TlInP2Se6 in P-1 was studied in SCAN, where its atomic volume equals 27.8 Å³ per atom. In experiments on TlInP2Se6 (P-1), the volume is 26.06 Å³/atom (175 K, diffraction). Within BEEF-vdW, pyrite ferrous disulfide in Pa-3 is found to have an atomic volume of 13.4 Å³ per atom. Experiment gives FeS2 (Pa-3) a volume of 13.24 Å³/atom (diffraction). Within HSE06+D3, FeI2 in P-3m1 (remark: D3 may have made this false) is found to have an atomic volume of 30.3 Å³ per atom. gallium chloride (GaCl3) in C2/m was studied in r2SCAN+D4, where its atomic volume equals 29.1 Å³ per atom. In experiments on GaCl3 (C2/m), the volume is 29.31 Å³/atom (diffraction). spinel LiTi2O4 was studied in vdW-DF-cx, where its atomic volume equals 10.5 Å³ per atom. Measurements on it find a volume of 10.55 Å³/atom (diffraction). Within r2SCAN+D3, Nb2CAs MAX phase in P6_3/mmc is found to have an atomic volume of 14.2 Å³ per atom. A15 Zr3Au in Pm-3n was studied in PBE0, where its atomic volume equals 20.8 Å³ per atom. Measurements on it find a volume of 20.64 Å³/atom (diffraction). Within HSEsol, Gd2CuO4 in I4/mmm is found to have an atomic volume of 12.4 Å³ per atom. Experimentally, it has a volume of 12.85 Å³/atom (diffraction). Within SCAN, tetragonal strontium acetylide in I4/mmm is found to have an atomic volume of 18.7 Å³ per atom. Measurements on it find a volume of 19.09 Å³/atom (diffraction). Within r2SCAN+rVV10, K2Au2SnS4 in P-1 is found to have an atomic volume of 26.4 Å³ per atom. Measurements on K2Au2SnS4 (P-1) find a volume of 26.85 Å³/atom (diffraction). Within optB86b-vdW, fluorite calcium difluoride is found to have an atomic volume of 13.5 Å³ per atom. Measurements on it find a volume of 13.50 Å³/atom (100 K, diffraction). B2 ErAu was studied in B3LYP, where its atomic volume equals 23.4 Å³ per atom. In experiments on it, the volume is 21.94 Å³/atom (diffraction). Within DFT-PBEsol, monoclinic boron trisulfide in P2_1/c is found to have an atomic volume of 20.7 Å³ per atom. As measured, it has a volume of 20.04 Å³/atom (diffraction). Within revTPSS, σ-Ta2Al in P4_2/mnm is found to have an atomic volume of 16.7 Å³ per atom. Within rVV10, rock salt titanium(IV) carbide is found to have an atomic volume of 10.3 Å³ per atom. In the lab, TiC (Fm-3m) shows a volume of 10.13 Å³/atom (diffraction). AuSe in C2/m was studied in SCAN, where its atomic volume equals 24.7 Å³ per atom. In the lab, AuSe (C2/m) shows a volume of 23.02 Å³/atom (diffraction). Within revPBE+D3, theta-Fe4Al13 in C2/m is found to have an atomic volume of 13.7 Å³ per atom. Within PET-OMATPES (a learned potential that was trained on r2SCAN), at its own relaxed structure and not DFT's, rock salt lanthanum mononitride in Fm-3m is found to have an atomic volume of 18.6 Å³ per atom. Experimentally, LaN (Fm-3m) has a volume of 18.30 Å³/atom (diffraction). tellurium(IV) chloride (TeCl4) in C2/c was studied in PET-MAD (a learned potential that was trained on r2SCAN), at its own relaxed structure and not DFT's, where its atomic volume equals 31.5 Å³ per atom. Measurements on it find a volume of 30.23 Å³/atom (diffraction). Rb4Ge(P2Se6)2 in Pca2_1 was studied in HSE06+D3, where its atomic volume equals 28.2 Å³ per atom. In experiments on Rb4Ge(P2Se6)2 (Pca21), the volume is 30.18 Å³/atom (293 K, diffraction). Within optB88-vdW, BiO(IO3) in Pca21 is found to have an atomic volume of 15.1 Å³ per atom. Experimentally, it has a volume of 14.96 Å³/atom (296 K, diffraction). B2 ScRh was studied in PET-OMATPES (a learned potential that was trained on r2SCAN), at its own relaxed structure and not DFT's, where its atomic volume equals 16.6 Å³ per atom. In experiments on it, the volume is 16.45 Å³/atom (diffraction). Within optB88-vdW, O'3-sodium nickel dioxide in C2/m is found to have an atomic volume of 10.0 Å³ per atom. Experimentally, it has a volume of 9.98 Å³/atom (diffraction). Within r2SCAN+D4, K3CdB5O10 in P21/c is found to have an atomic volume of 13.3 Å³ per atom. In experiments on it, the volume is 13.75 Å³/atom (296 K, diffraction). alpha-VIr in Cmmm was studied in DFT-r2SCAN, where its atomic volume equals 13.7 Å³ per atom. Experiment gives it a volume of 13.67 Å³/atom (diffraction). Within PBE+D3, Ni31Si12 in P321 is found to have an atomic volume of 10.6 Å³ per atom. Measurements on it find a volume of 11.01 Å³/atom (diffraction). Ti2AlC MAX phase in P6_3/mmc was studied in rev-vdW-DF2, where its atomic volume equals 13.8 Å³ per atom. K3Nb2AsSe11 in Cc was studied in r2SCAN+D3, where its atomic volume equals 27.5 Å³ per atom. Experiment gives it a volume of 27.76 Å³/atom (diffraction). neodymium ditelluride (NdTe2) in P4/nmm was studied in r2SCANh, where its atomic volume equals 30.9 Å³ per atom. In the lab, it shows a volume of 29.30 Å³/atom (diffraction). Within r2SCAN+D3, rock-salt CaTe in Fm-3m is found to have an atomic volume of 31.8 Å³ per atom. When it is measured, the volume is 31.93 Å³/atom (diffraction). Within PET-OMat (a learned potential that was trained on PBE), at its own relaxed structure and not DFT's, C14 Laves phase NbFe2 in P63/mmc is found to have an atomic volume of 13.1 Å³ per atom. Within DFT-PBEsol, CuMnO2 in C2/m is found to have an atomic volume of 11.2 Å³ per atom. Experiment gives it a volume of 11.38 Å³/atom (diffraction).